Calculated properties

NiAs-type SnCu [P63/mmc], Au substituting for Sn, 1 in 16; WC; near-Fermi-level density of states (DOS, window half-width ≈ 0.4 eV): 0.331 states/eV per atom
SrMnCr2O8 [P-3], tungsten substituting for chromium, 1 in 6; r²SCAN+rVV10 (remark: not the ground state); energy of substitution: -1.5 eV
BaPbHgO2Br2 [Cm]; HISS+SOC; calculated band gap: 4.1 eV
Co2NiCuAl4 [Amm2], neutral aluminum vacancy (site 2 of 2), 32-atom cell; SG4; near-Fermi-level density of states (DOS, window half-width ≈ 0.4 eV): 0.570 states/eV per atom
WMoS3Te [Pm], 2D form, 2 layers; TASK; reciprocal of the direction-averaged inverse hole effective mass: 2.104 m₀
(11-20) Ba2SrZn2Ga2 surface [R-3m], 11.2 Å film; HISS (remark: doubtful: it includes the strain energy of another functional's geometry); specific surface energy: 0.6 J/m2
Ga2Al3N5 [R3m], neutral gallium vacancy (site 1 of 2), 40-atom cell; DFT (r2SCAN); calculated largest energy gap near the Fermi level: 1.268 eV; calculated energy of the lowest unoccupied state relative to the highest occupied state: 0.455 eV; vs observed: Ga2Al3N5 (alloy, P63mc): band gap = 5.0 eV (film, 10 K, band-edge photoluminescence peak)
TiTaC2 [R-3m], molybdenum substituting for titanium (site 2 of 3), 25% Mo; SOGGA; near-Fermi-level density of states (DOS, window half-width ≈ 0.4 eV): 0.330 states/eV per atom